Simulation summary

Mo<sub>2</sub>NbW in Fm-3m | GGA-PBE | volume 16.3 Å^3/atom
ordered Ga<sub>0.5</sub>Al<sub>0.5</sub>P in P3m1 | GGA-PBEsol | volume 20.3 Å^3/atom
CrTiHf<sub>2</sub>N<sub>4</sub> in P-3m1, periodic 1/1 multilayer | PET-OMat-S (machine-learned potential) | volume 10.9 Å^3/atom
Li2SrNb2O7 in I4/mmm | DFT-LDA | volume 11.5 Å^3/atom [experiment: volume = 11.76 Å³/atom (diffraction)]
SnZrSrBaO<sub>6</sub> in Pmm2, periodic 2/2 multilayer | rigid-ion Morse (force field) | volume 14.2 Å^3/atom
Sn<sub>2</sub>CuCoAg<sub>4</sub> in Pm, periodic 2/2 multilayer | PET-OMat-S (machine-learned potential) | volume 17.7 Å^3/atom
LaTeF in P6<sub>3</sub>mc | PET-MAD-S 1.6 (machine-learned potential) | volume 28.2 Å^3/atom
InPd<sub>2</sub>Ni<sub>2</sub>Au<sub>2</sub>Ge in P3m1, periodic 2/2 multilayer | GGA-PBEsol | volume 15.2 Å^3/atom
AlSb in F-43m | GGA-PBE | volume 30.1 Å^3/atom [experiment: volume = 28.86 Å³/atom (diffraction)]
In<sub>2</sub>Ga<sub>2</sub>P<sub>2</sub>BiSb in P3m1, periodic 2/2 multilayer | DFT-LDA | volume 26.9 Å^3/atom
CsSnClI2 in Pmmm | AM05 | volume 42.4 Å^3/atom
CoNiSi2Ge2 in R3m, 4 + 4 superlattice | GGA-PBEsol | volume 13.7 Å^3/atom
hcp Ni in P63/mmc | MEAM (force field) | volume 10.9 Å^3/atom [experiment: Ni (Fm-3m): volume = 10.94 Å³/atom (293 K, diffraction)]
PdPtGe<sub>2</sub> in Pmn2<sub>1</sub> | SevenNet-l3i5 (machine-learned potential) | volume 16.8 Å^3/atom
ordered NaBiS<sub>1.5</sub>Se<sub>0.5</sub> in Imm2 | PET-OMAD-S (machine-learned potential) | volume 23.7 Å^3/atom
ordered Ta<sub>0.5</sub>Nb<sub>0.5</sub>As<sub>0.5</sub>P<sub>0.5</sub> in Pmm2, periodic 2/2 multilayer | SevenNet-0 (machine-learned potential) | volume 17.0 Å^3/atom
CaBr<sub>2</sub> (calcium bromide) in Fm-3m | GGA-PBEsol | volume 29.1 Å^3/atom [experiment: CaBr2 (Pnnm): volume = 32.74 Å³/atom (diffraction)]
AgNaCl<sub>2</sub> in P4/mmm, periodic 1/1 multilayer | PET-MAD-S 1.6+D3(BJ) (machine-learned potential) | volume 21.3 Å^3/atom
ordered GaAs<sub>0.5</sub>P<sub>0.5</sub> in P2/m, periodic 1/1 multilayer | PET-OMAD-S (machine-learned potential) | volume 21.5 Å^3/atom
Al<sub>2</sub>VTaSc<sub>2</sub>As<sub>2</sub> in Pm, periodic 1/1 multilayer | GGA-PBEsol | volume 16.7 Å^3/atom
Zr<sub>2</sub>CSe MAX phase | MACE-MPA-0 (machine-learned potential) | volume 16.6 Å^3/atom
ZnO (zinc oxide) in P4/nmm | DFT-LDA (remark: doubtful: it relaxed to a cell whose proportions differ from the given one's by over 8%) | volume 10.4 Å^3/atom [experiment: ZnO (P63mc): volume = 11.90 Å³/atom (293 K, diffraction)]
Ag2CuSn in Pm | GGA-PBEsol | volume 16.8 Å^3/atom
ordered Sc<sub>0.25</sub>Al<sub>0.25</sub>In<sub>0.5</sub>N in P2/c, periodic 2/2 multilayer | PET-OMat-S (machine-learned potential) | volume 11.5 Å^3/atom